Be5Pt [F-43m]; PET-OMat-S (machine-learned potential); atomic volume: 8.9 Å³ per atom
NH4At [Imm2], under biaxial strain of +2% in the (001) plane; r2SCAN+D3(BJ); atomic volume: 17.0 Å³ per atom
Mg3BN3 [P6_3/mmc], at 12 gigapascals; PET-OMat-S (machine-learned potential); atomic volume: 11.5 Å³ per atom; vs measured: Mg3BN3 (P63/mmc) at ambient pressure: volume 12.46 Å³/atom (diffraction)
LiNbO3-type ZnGeO3; WC; atomic volume: 9.7 Å³ per atom
MgTiF6 [Fm-3m]; GGA-PBEsol; atomic volume: 14.3 Å³ per atom
PtNiGe2Si2 [R-3m]; r²SCAN; atomic volume: 15.7 Å³ per atom
Sr2PtO4 [Cmmm]; HSE; atomic volume: 16.7 Å³ per atom
BaCaBO3F [P-6]; DFT-LDA; atomic volume: 14.0 Å³ per atom
ordered LaZn1.5Cd0.5 [P-6m2]; r²SCAN; atomic volume: 23.9 Å³ per atom
InSe [C2/m], [001] axis strained uniaxially by -4.5%; rVV10 (remark: doubtful: it relaxed to a cell whose proportions differ from the given one's by over 8%); atomic volume: 27.3 Å³ per atom
Y2Ir6B [Fm-3m]; HSEsol; atomic volume: 14.8 Å³ per atom
TiNbAl6 [P4/mmm]; SevenNet-0 (machine-learned potential); atomic volume: 16.0 Å³ per atom
Pt2Se3Te [P3m1]; DFT-LDA; atomic volume: 20.1 Å³ per atom
Sr3Ga2SnGe [Imm2]; DFT-LDA; atomic volume: 27.3 Å³ per atom
LaZnGa [P4/nmm]; optB88-vdW; atomic volume: 23.8 Å³ per atom
CoGaSn [F-43m]; PET-OMAD-S (machine-learned potential); atomic volume: 16.7 Å³ per atom
scheelite-type CaWO4; PET-MAD-S 1.6 (machine-learned potential); atomic volume: 13.0 Å³ per atom; vs measured: volume 13.02 Å³/atom (298 K, diffraction)
Ni3C [R-3c]; SevenNet-l3i5 (machine-learned potential); atomic volume: 9.8 Å³ per atom
bixbyite-type Al2O3; LC-ωPBE+SOC; atomic volume: 8.7 Å³ per atom; vs measured: Al2O3 (R-3c): volume 8.47 Å³/atom (diffraction)
CdBe4S2Se3 [Imm2], [010] axis strained uniaxially by -1.5%; PET-OMat-S (machine-learned potential); atomic volume: 18.0 Å³ per atom
ordered InP0.8Sb0.2 [Cm], [100] axis strained uniaxially by +1%; Hartree-Fock; atomic volume: 28.6 Å³ per atom
AgGaO2 [C2/m]; GGA-PBEsol; atomic volume: 11.9 Å³ per atom; vs measured: AgGaO2 (Pna21): volume 13.59 Å³/atom (293 K, diffraction)
Ta2AlC MAX phase; SCAN; atomic volume: 14.1 Å³ per atom
TaB [Cmcm], under biaxial strain of +0.8% in the (001) plane; GGA-PBEsol; atomic volume: 11.2 Å³ per atom; vs measured: unstrained TaB (Cmcm): volume 11.21 Å³/atom (diffraction)
Ga2TeS4 [C2/m]; PET-MAD-S 1.6+D3(BJ) (machine-learned potential); atomic volume: 23.2 Å³ per atom
Cs3AuI2 [I4/mmm]; r²SCAN; atomic volume: 55.9 Å³ per atom
ScInS2 [R-3m]; r2SCAN0; atomic volume: 22.7 Å³ per atom
CaMo2O5 [P2_1/m], under biaxial strain of +1.5% in the (100) plane; r²SCAN; atomic volume: 13.1 Å³ per atom
K2FCl [R-3m]; r²SCAN; atomic volume: 24.3 Å³ per atom
Nb6PdGa [Pm-3]; r²SCAN; atomic volume: 17.2 Å³ per atom
In2GeTe [I-42d], under biaxial strain of +1.6% in the (001) plane; SG4; atomic volume: 32.5 Å³ per atom
HfNiSi4 [R-3m]; r2SCAN+rVV10; atomic volume: 15.3 Å³ per atom